DFT results

[r²SCAN] YAl₂ (Fd3̄m, No. 227), Ge substitutional on Al, 1-in-16 replacement: density of states within about 0.4 eV of the Fermi level = 0.420 states/eV per atom
[LDA] Ni₃Ru₅Ge₂Si₂ (Pm, No. 6): density of states within about 0.4 eV of the Fermi level = 0.794 states/eV per atom
[r²SCAN] MgGa₃ (P6₃/mmc, No. 194), neutral H at an interstitial site, 24 atoms/cell (remark: doubtful): density of states within about 0.4 eV of the Fermi level = 0.381 states/eV per atom
[AM05] Al₄HfZrC₅ (Cm, No. 8): density of states within about 0.4 eV of the Fermi level = 0.158 states/eV per atom
[WC] Pt₃PdGe₂Si₂ (Pm, No. 6), As substitutional on Si (next to 1 Pd and 5 Pt), As doping level: 25%: density of states within about 0.4 eV of the Fermi level = 0.299 states/eV per atom
[LDA] Si₄Ge₃C (P4̄3m, No. 215): density of states within about 0.4 eV of the Fermi level = 0.099 states/eV per atom, energy of mixing from SiGe and SiC in the F-43m structure = 260.0 meV/atom
[r²SCAN] FeCo2NiB2 (Cm): density of states within about 0.4 eV of the Fermi level = 0.679 states/eV per atom, spin polarisation near the Fermi level = -62.14 %, largest spin moment on one atom = 2.467 μB
[revPBE] Mn₃Ge (Pm3̄m, No. 221), Si substitutional on Ge, Si doping level: 25%: density of states within about 0.4 eV of the Fermi level = 1.038 states/eV per atom, spin polarisation near the Fermi level = 47.33 %, net spin moment of the cell = 20.23 μB, largest spin moment on one atom = 1.696 μB
[r²SCAN] HfZrTi₂Si₄Ge₄ (P2, No. 3): density of states within about 0.4 eV of the Fermi level = 0.327 states/eV per atom, energy of mixing from ZrTiSi2Ge2 and HfTiSi2Ge2 in the P2 structure = -1.283 meV/atom
[PBE] Co₃NiSi₄ (R3, No. 146): density of states within about 0.4 eV of the Fermi level = 0.353 states/eV per atom
[PBE] WMoN₂ (P3m1, No. 156), neutral B at an interstitial site, 32 atoms/cell: density of states within about 0.4 eV of the Fermi level = 0.400 states/eV per atom
[PBE] HfZrC₂ (R3̄m, No. 166), neutral Zr vacancy defect, 28 atoms/cell: density of states within about 0.4 eV of the Fermi level = 0.304 states/eV per atom
[optB88-vdW] La6GaAs (P4/mmm): density of states within about 0.4 eV of the Fermi level = 1.178 states/eV per atom
[r²SCAN] Nb2W2S7Se (Pm) (remark: doubtful): density of states within about 0.4 eV of the Fermi level = 0.425 states/eV per atom
[PBE] NbWS3Te (P3m1), P substituting for S (site 2 of 3), 1 in 12 (remark: doubtful): density of states within about 0.4 eV of the Fermi level = 0.506 states/eV per atom
[r2SCAN+D3(BJ)] Ge₂SiC (P4̄m2, No. 115), neutral C on the Si site, 32 atoms/cell: density of states within about 0.4 eV of the Fermi level = 0.050 states/eV per atom
[r2SCAN+rVV10] HfZr₃C₂N₂ (C2, No. 5): density of states within about 0.4 eV of the Fermi level = 0.225 states/eV per atom
[PBEsol] HfZr₃N₄ (P1̄, No. 2), neutral N vacancy defect (next to 2 Hf and 4 Zr), 32 atoms/cell: density of states within about 0.4 eV of the Fermi level = 0.323 states/eV per atom
[PBE] TaWCo₆ (P6̄m2, No. 187), Ni substitutional on Co (site 2 of 2), Ni doping level: 16.7%: density of states within about 0.4 eV of the Fermi level = 0.835 states/eV per atom, spin polarisation near the Fermi level = -17.03 %, largest spin moment on one atom = 0.444 μB
[PBEsol] Ni₆GaSi (P4/mmm, No. 123), Pt substitutional on Ni (next to 8 Ni and 4 Si), Pt doping level: 8.33% (remark: doubtful): density of states within about 0.4 eV of the Fermi level = 0.722 states/eV per atom, spin polarisation near the Fermi level = -14.65 %
[SCAN] Se (Pm-3m), I substituting for Se, 1 in 64: density of states within about 0.4 eV of the Fermi level = 0.504 states/eV per atom
[LDA] NbSnS₄ (P3̄m1, No. 164), Sb substitutional on S (next to 3 Nb), Sb doping level: 6.25%: density of states within about 0.4 eV of the Fermi level = 0.318 states/eV per atom
[PBEsol] Ni₂CuSn (Amm2, No. 38): density of states within about 0.4 eV of the Fermi level = 0.614 states/eV per atom
[PBEsol] L12 NbCo₃, neutral Nb vacancy defect, 32 atoms/cell: density of states within about 0.4 eV of the Fermi level = 1.024 states/eV per atom, spin polarisation near the Fermi level = -51.64 %, net spin moment of the cell = 18.02 μB, largest spin moment on one atom = 1.137 μB
[revPBE] Nb₂WMo₂ (Fmm2, No. 42): density of states within about 0.4 eV of the Fermi level = 0.637 states/eV per atom
[LAK] YCo₂Ge₂ (I4/mmm, No. 139), Ni substitutional on Co, 1-in-10 replacement: density of states within about 0.4 eV of the Fermi level = 0.525 states/eV per atom, spin polarisation near the Fermi level = -19.55 %, net spin moment of the cell = 12 μB, largest spin moment on one atom = 1.517 μB
[r²SCAN] NbWAl6 (P4/mmm): density of states within about 0.4 eV of the Fermi level = 0.401 states/eV per atom
[PBE] Zr₃TiN₄ (Pm3̄m, No. 221), neutral Zr vacancy defect, 32 atoms/cell: density of states within about 0.4 eV of the Fermi level = 0.385 states/eV per atom
[PBE] LiFeAs (P4/nmm, No. 129), neutral As vacancy defect, 24 atoms/cell (remark: doubtful): density of states within about 0.4 eV of the Fermi level = 0.539 states/eV per atom, spin polarisation near the Fermi level = -6.38 %, net spin moment of the cell = 4.605 μB, largest spin moment on one atom = 2.031 μB
[r²SCAN] NbMoS₄ (P6̄m2, No. 187), Sb substitutional on S (next to 3 Nb), Sb doping level: 2.78% (remark: doubtful: the average over energy may be far from the value at the Fermi level itself, and can even change the other way): density of states within about 0.4 eV of the Fermi level = 0.331 states/eV per atom
[PBEsol] CsCl-type FeRh: density of states within about 0.4 eV of the Fermi level = 1.100 states/eV per atom, spin polarisation near the Fermi level = -61.89 %, largest spin moment on one atom = 3.120 μB [lab value: ordered moment 3 μB (CsCl structure, for Fe, neutron scattering)]
[r2SCAN+D4] Ga₃AlN₃As (P3m1, No. 156): density of states within about 0.4 eV of the Fermi level = 0.084 states/eV per atom